DFT results

crystal  symmetry  system  functional  remark  result  measured
cubic thallium(I) iodide  Pm3̄m  in the CsI lattice  PW91  -  calculated smallest direct gap 2.117 eV  unstrained TlI (Cmcm): band gap = 2.87 eV (single crystal, 2 K, polarised reflectance)
ZrCl4  P2/c  +1.5% biaxial strain in the (010) plane, other dimensions held  PBE+D3(BJ)  -  lowest optical phonon at the zone centre (negative if imaginary) 38.17 cm⁻¹; mean electronic relative permittivity 3.275; long-wavelength refractive index (mean over directions) 1.810  -
orthorhombic TiWO₄ (titanium tungsten oxide)  Cmmm  -  PET-MAD-S 1.6 (machine-learned potential)  -  volume 11 Å³ per atom  -
LuVS4  I41/amd  -1% uniaxial strain along [110]  rSCAN  -  calculated smallest direct gap 0.885 eV  -
monoclinic cupric bromide  C2/m  -1.6% isotropic strain within the (001) plane  r²SCAN+D3(BJ)  -  longest distance from Br to its first shell of neighbours 2.401 Å; strain normal to the (001) plane 1.228 %  -
orthorhombic Ca₂OCl₂  Cmmm  -  DFT-LDA  doubtful  hole mass (harmonic mean over directions) 1.245 m_e  -
trigonal Cu-In compound CuIn₂  P3̄m1  at 4 gigapascals  DFT (PBEsol)  -  volume 19 Å³ per atom  -
CdAl  R-3m  -  DFT (PBE)  -  volume 20 Å³ per atom  -